monoclinic Mg3BeSeTe2S [Cm] by r²SCAN+D3(BJ) (remark: doubtful: it includes the strain energy of another functional's geometry) → ΔE_f -1.0 eV/atom
tetragonal CoMnEuP2 [I-4m2] by PBEsol → total magnetic moment per atom 1.4 Bohr magnetons per atom
cubic AgCu3Br4 [P-43m] by PBEsol → compression modulus 49 GPa
hexagonal Hf2GeN [P63/mmc], (0001) in-plane biaxial strain of +2.4% by r2SCAN → minimum optical phonon frequency ω_min at the Γ point (imaginary modes negative) 65.25 cm-1
CaIrRuSi2 [I-4m2] by HSE06 → compression modulus 139 GPa
orthorhombic Tl4O4Cl2IBr [Fmm2] by rev-vdW-DF2 (remark: doubtful: it includes the strain energy of another functional's geometry) → enthalpy of mixing ΔH_mix from the Pmm2 end members Tl2O2ClBr and Tl2O2ClI -3.090 meV atom⁻¹
cubic indium nitride, [111] axis strained uniaxially by -1.2% by PET-MAD-S 1.6+D3(BJ) (machine-learned potential) → atomic volume 15 Å^3/atom [measured: unstrained InN (P63mc): volume = 15.39 Å³/atom (diffraction)]
orthorhombic Ga2HfIn3Pd6 [Cmmm] by r²SCAN+SOC → atomic volume 17 Å^3/atom
trigonal Sr2TeBrCl [P3m1] by r²SCAN+D3(BJ) → atomic volume 33 Å^3/atom
Li2S [Pnma] by BEEF-vdW → computed band-gap energy 4.2 eV
B1 zinc oxide by DD-r²SCANH → computed smallest valence-to-conduction band gap at the same k-point 4.455 eV [measured: ZnO (P63mc): band gap = 3.44 eV (0 K, direct)]
monoclinic LiNa2S3 [Cm] by PBEsol → electron effective mass m* 0.64 m_0